crystal	space group	case	theory	result	measured
SrAg₂Si₂	I4/mmm	+1% biaxial strain in the (001) plane	PET-MAD-S 1.6 (machine-learned potential)	atomic volume 20.5 Å³ per atom	unstrained SrAg2Si2 (I4/mmm): volume = 20.11 Å³/atom (diffraction)
CoFePBr	-	sheet, on the lattice of MnFePBr	PBEsol	density of electronic states g(E) within roughly 0.2 eV on either side of the Fermi level 0.941 states/eV per atom; spin polarisation of the electronic states near the Fermi level -22.24 %; max. atomic spin moment m_s 1.809 μ_B	-
Hf₂Ti₃B₂C₃	Cm	-	PET-OMat-S (machine-learned potential)	bulk modulus B 210 GPa	-
B2 TiCu	Pm3̄m	-	PBE	lattice constant a 3.084 Å; volumetric mass density 6.309 g cm⁻³; average nearest-neighbor distance 2.671 Å	TiCu (amorphous): density = 6.25 g/cm³
NiFe	C2/m	-3% uniaxial strain along [010]	PBE	maximum distance from Fe to its first-shell neighbors 2.553 Å; mean ε_trans 0.790 %	-
CdZn₂Te₃	I4̄m2	+3% shear strain between [001] and [110]	PBE	lowest ω_opt(Γ) (< 0 if imaginary) 40.03 cm⁻¹	-
GaAlO₃	R3̄	+1.6% biaxial strain in the (0001) plane	PBE	elastic strain energy 7.091 meV atom⁻¹; ⟨σ_∥⟩ (tension positive) 7.382 GPa	-
NiPS3	C2/m	-	r²SCAN	max. atomic spin moment m_s 1.330 μ_B	ordered moment = 1.05 μB (for Ni, by neutron diffraction)